DFT results

[MACE-MPA-0 (machine-learned potential)] CaPtMnSi2 [I-4m2]: bulk modulus K = 101 GPa
[DFT-PBEsol] Sn2Ge4Se2Te3S [Cm]: cell volume per atom = 25.3 Å³ per atom
[vdW-DF] Cd3HgS3Te [R3m]: harmonic average of the effective mass of holes over crystal directions = 0.133 m_0, polycrystalline shear modulus in the Voigt-Reuss-Hill approximation = 11.07 GPa, modulus of elasticity (Hill average) = 30.87 GPa, elastic constant C11 = 65.16 GPa, elastic constant C12 = 43.10 GPa
[hybrid DFT (HSE06)] CaMg2Zn3 [P4/mmm]: lowest q = 0 optical phonon frequency ν_opt (minus sign if imaginary) = 86.16 cm-1
[MGGAC] CuBiW2O8 [P1]: calculated band gap Eg = 1.29 eV; vs measured: band gap = 1.97 eV (powder, band-edge photoluminescence)
[DFT (r2SCAN)] Ga2Al2As3Sb [C2]: cell volume per atom = 24.3 Å³ per atom
[DFT (r2SCAN)] In4NP3 [R3m], +3% biaxial strain in the (0001) plane (remark: without LO-TO splitting): highest phonon wavenumber at q = 0 (without LO–TO splitting) = 501 cm-1
[mBEEF] In2HfZn3 [P4/mmm]: average DOS within approximately ±0.2 eV of the Fermi level = 0.355 states/eV per atom